Simulation summary

Ca$_{3}$BaO (Pm-3m, cubic) | DFT-PBEsol | formation energy -0.83 eV/atom
SnGe$_{4}$Si$_{7}$ (Cm, monoclinic), uniaxial strain ∥ [010]: +2.25%, transverse dimensions constant | GFN1-xTB (tight binding) (remark: doubtful: the gap is so narrow that the bands may be inverted) | hole mass (harmonic mean over directions) 0.212 m_e
TaVS$_{5}$ (C2/m, monoclinic) | PET-MAD-S 1.6 (machine-learned potential) | lowest optical phonon at the zone centre (negative if imaginary) -54.98 cm⁻¹
ordered Cd$_{0.5}$Hg$_{0.5}$Te (R3m, rhombohedral), -1.5% strain applied along the [1-100] axis | PET-OMat-S (machine-learned potential) | energy relative to the unstrained cell 0.970 meV/atom | uniaxial stress, positive in tension -0.563 GPa
CdZnSSe (P3m1, trigonal) | DFT (r2SCAN) (remark: without LO-TO splitting) | highest zone-center phonon 299 cm-1
GaB$_{5}$N$_{3}$P$_{3}$ (P3m1, trigonal) | DFT (LDA) | density of states within about 0.4 eV of the Fermi level 0.256 states/eV per atom
Ba3Sc2O6 (I4/mmm) | DFT-PBEsol | formation energy -3.14 eV/atom
wurtzite cadmium sulphide (P6$_{3}$mc, hexagonal) | DFT-PBEsol | bulk modulus 62 GPa [lab value: bulk modulus 62.7 GPa (wurtzite)]
TiHf$_{2}$NbO$_{8}$ (Pmmm, orthorhombic), -2.4% (100) biaxial strain | DFT-PBEsol (remark: doubtful) | density of states within about 0.4 eV of the Fermi level 0.310 states/eV per atom | spin polarisation near the Fermi level 31.16 % | energy relative to the unstrained cell 16.91 meV/atom
Na4Au2SbAs (Amm2) | DFT-PBE (remark: doubtful) | electron effective mass 0.13 m_e
tetratantalum hafnium pentacarbide (HfTa$_{4}$C$_{5}$) (R-3m, rhombohedral), +0.5% (0001) biaxial strain | DFT-PBEsol | volume 11.2 Å³/atom
Ti3Si (P42/n) | DFT-PBEsol | volume 15.8 Å³/atom
PbMg$_{2}$SeTe$_{2}$ (Imm2, orthorhombic), -1% strain applied along the [010] axis | DFT (r2SCAN) | volume 35.3 Å³/atom
RuPd (Pm-3m) | DFT (LDA) | density of states within about 0.2 eV of the Fermi level 1.103 states/eV per atom | mean Fermi velocity 4.750 10⁵ m/s
CeB$_{2}$C$_{2}$ (P4/mbm, tetragonal) | DFT-PBE | volume 10.9 Å³/atom [lab value: volume 11.22 Å³/atom (diffraction)]
PtCoSi$_{4}$ (R-3m, rhombohedral), at a pressure of 10 GPa | WC | density of states within about 0.2 eV of the Fermi level 0.180 states/eV per atom
In$_{3}$Se$_{2}$S (Cm, monoclinic), under biaxial strain of +2% in the (100) plane, other dimensions fixed | PBE+D3(BJ) | hole mass (harmonic mean over directions) 0.135 m_e | energy relative to the unstrained cell 4.364 meV/atom | mean in-plane stress, positive in tension 1.190 GPa
Mg$_{4}$MnO$_{5}$ (P3m1, trigonal) | PBE+U | magnetic moment 0.50 μB/atom
NbVGa$_{6}$ (C2/m, monoclinic) | revPBE | density of states within about 0.2 eV of the Fermi level 0.198 states/eV per atom
Ru$_{11}$Rh (Amm2, orthorhombic), +1.2% (010) biaxial strain | DFT-PBEsol | volume 13.6 Å³/atom
CSiO$_{4}$ (I4$_{1}$md, tetragonal), -2.4% strain applied along the [110] axis | DFT (r2SCAN) | lattice constant a 5.448 Å | lattice constant c 7.617 Å | density 3.060 g/cm³ | mean distance to the nearest neighbour 1.409 Å | shortest distance from C to its first shell of neighbours 1.160 Å | longest distance from C to its first shell of neighbours 1.160 Å
Co$_{2}$Ni$_{2}$Cu (R-3m, rhombohedral), under biaxial strain of +3% in the (0001) plane, other dimensions fixed | EAM (force field) | energy relative to the unstrained cell 22.09 meV/atom | mean in-plane stress, positive in tension 9.592 GPa
Hg$_{3}$Zn$_{2}$CdS$_{3}$Se$_{3}$ (P31m, trigonal) | PET-OMAD-S (machine-learned potential) | formation energy -0.43 eV/atom
ordered In$_{0.2}$Ga$_{0.8}$P (Imm2, orthorhombic), +1.5% strain applied along the [100] axis | SevenNet-0 (machine-learned potential) | volume 22.0 Å³/atom
ordered Hf$_{0.75}$Zr$_{0.25}$O$_{2}$ (P-4m2, tetragonal), +1% (100) biaxial strain | DFT (r2SCAN) | electron effective mass 1.12 m_e
GeSb$_{2}$S$_{4}$ (I-4m2, tetragonal) | MS2 (remark: doubtful: it includes the strain energy of another functional's geometry) | energy relative to the R3m structure 28.85 meV/atom
Ru$_{2}$FeNi (C2/m, monoclinic), -2.4% (001) biaxial strain | DFT-PBEsol | computed band gap 0.00 eV
ZrIrSi (Pnma) | DFT-PBEsol | density of states within about 0.4 eV of the Fermi level 0.531 states/eV per atom
Al4Hf2C5 (R-3m) | r²SCAN+SOC | density of states within about 0.4 eV of the Fermi level 0.132 states/eV per atom
SbNbO$_{4}$ (Cmmm, orthorhombic) | DFT (r2SCAN) | electron effective mass 0.25 m_e
ordered Ta$_{1.5}$Nb$_{0.5}$O$_{5}$ (Pmm2, orthorhombic) | GLLB-SC | electron effective mass 0.76 m_e
Cu$_{6}$STe$_{5}$ (Pmm2, orthorhombic), under biaxial strain of +1.5% in the (001) plane, other dimensions fixed | DFT (r2SCAN) | density of states within about 0.4 eV of the Fermi level 0.493 states/eV per atom